Computed values

[PBEsol] L12 Pt₃In, +0.75% [111] uniaxial strain: volume = 16 Å³ per atom [experiment: unstrained Pt3In (Pm-3m): volume = 15.86 Å³/atom (diffraction)]
[HSE06] monoclinic CaSb₂ [P2₁/m] (remark: doubtful: this method may have relaxed the cell to another structure than the given one): volume = 29 Å³ per atom
[r2SCAN] triclinic K₃ZnF₆ [P1̄], ε_biax = +3% in the (001) plane (remark: without LO-TO splitting): top optical phonon = 455 cm⁻¹
[PBEsol] orthorhombic InGa₂NAs₂ [Imm2], shear strain of +2.25% between the [100] and [001] directions: density of states within about 0.2 eV of the Fermi level = 0.091 states/eV per atom, energy relative to the unstrained cell = 1.541 meV/atom, shear stress = 1.109 GPa
[PBEsol] triclinic Cu₂GaAlS₃Se [P1]: bulk modulus = 85 GPa
[HSE06] AgGaTe2 [I-42d]: highest zone-centre vibration of the computed cell = 204.0 cm⁻¹
[SevenNet-l3i5 (machine-learned potential)] monoclinic HfZr₂N₄ [Cm]: energy of formation = -1.6 eV per atom
[r2SCAN] rhombohedral MgBi₂HfO₆ [R3], shear strain of +4.5% between the [112̄0] and [0001] directions: lowest optical phonon at the zone centre (negative if imaginary) = 53.68 cm⁻¹
[r2SCAN+SOC] monoclinic La₂C₂P₄ClF [Pm]: computed band gap = 0.2 eV
[HISS] cubic AlGa₃Te₄ [Pm3̄m]: volume = 25 Å³ per atom
[MACE-MPA-0 (machine-learned potential)] tetragonal ScZrGe₂As₂ [P4mm]: shear modulus (Hill average) = 30.65 GPa, Young's modulus (Hill average) = 81.80 GPa, elastic constant C11 = 179.6 GPa, elastic constant C12 = 72.69 GPa, elastic constant C13 = 35.28 GPa, elastic constant C33 = 121.0 GPa
[PBEsol] cubic Li₉NSe₃ [Pm3̄m], at the lattice parameters of Li₉NS₃: mean distance to the nearest neighbour = 2.180 Å, mean distance from the Se site to its 10 nearest neighbours = 2.545 Å
[PBEsol] trigonal HgSbP [P3m1]: energy of formation = 0.1 eV per atom
[HSE06] GaIn4As3P2 [R3m], at 1 GPa: computed smallest direct gap = 0.611 eV
[LAK] cubic RbKO [F4̄3m]: mean electron mass = 0.38 electron masses
[MACE-MPA-0 (machine-learned potential)] Al6Si5 [R-3c], -0.8% biaxial strain in the (0001) plane: volume = 19 Å³ per atom